Simulation summary

PBE+D3(BJ) run on NbSeS [P-6m2] finished: volume = 20 Å³ per atom
GGA-PBEsol run on NbTaO₅ [P2/m, No. 10] finished: volume = 17 Å³ per atom
GGA-PBE run on GaRhLi₂ [F4̄3m, No. 216] finished: volume = 14 Å³ per atom [experiment: volume = 13.72 Å³/atom (diffraction)]
PET-MAD-S 1.6 (machine-learned potential) run on AuYCs₂Cl₆ [Fm3̄m, No. 225] finished: volume = 31 Å³ per atom
r²SCAN run on InB₅P₂Sb₄ [P3m1, No. 156] finished: volume = 18 Å³ per atom
GGA-PBEsol run on PbMgLi₂ [P6₃/mmc, No. 194] finished: volume = 22 Å³ per atom [experiment: PbMgLi2 (Fm-3m): volume = 19.49 Å³/atom (diffraction)]
GGA-PBEsol run on Ni₂LuB₂C [I4/mmm, No. 139] finished: volume = 10 Å³ per atom
PBE+D3(BJ) run on MgZnO2 [P3m1] finished: volume = 12 Å³ per atom